Calculated properties

NiPt3H2 (R-3m) by r2SCAN meta-GGA → crystal density 17.50 g/cm^3, E_compound − E_competing phases 163 meV/atom, cohesive energy of the solid 4.30 eV atom⁻¹, density of states at the Fermi energy 0.84 per eV per atom
B1 zirconium nitride by linear response in PBEsol → electron-phonon coupling strength 0.68; vs measured: electron–phonon coupling constant = 0.6266 (by McMillan's formula)
Mo2CrSi2B6P12 (C2) by HSE06 hybrid DFT → cell volume per atom 15.6 Å3/atom
Rb3Ca2Mo2O8(AsO4) (C2/c) by r2SCAN meta-GGA → calculated E_g 3.63 eV